Calculated properties

- Ti<sub>2</sub>SnC MAX phase in P6<sub>3</sub>/mmc: r2SCAN bulk modulus 146 GPa [experimental value: bulk modulus 152 GPa (211 MAX phase, hexagonal, powder, 300 K, high-pressure synchrotron XRD in DAC)]
- α-Ag<sub>3</sub>VO<sub>4</sub>: r2SCAN+rVV10, without spin-orbit coupling, over all directions electron effective mass 1.61 m_e
- Ti<sub>3</sub>ZnN (titanium zinc nitride) in Cmcm, (011)-oriented surface: r2SCAN+rVV10 surface energy 2.36 J/m2
- MgTiN<sub>2</sub> (magnesium titanium nitride) in I4<sub>1</sub>/amd: HSE06 calculated least direct gap 0.76 eV, density 4.34 g/cm³, energy above competing phases 44 meV/atom
- CsLaZnTe<sub>3</sub> (cesium lanthanum zinc telluride) in Cmcm: perturbation theory (r2SCAN) electronic permittivity, as AMSET was given it 5.8
- Sc<sub>6</sub>SbSe<sub>4</sub> in Cmcm: r2SCAN+rVV10 formation energy -1.56 eV/atom
- Hg<sub>2</sub>Mo<sub>2</sub>O<sub>7</sub> (mercury molybdenum oxide) in P-1: r2SCAN bulk modulus 45 GPa
- Mg<sub>3</sub>Te<sub>2</sub>Se in Cmc2<sub>1</sub>: r2SCAN with independent particles and HSE06's gap, at 589 nm birefringence at 589 nm, if that lies below the direct gap 0.026, refractive index at 589 nm, if that lies below the direct gap 2.35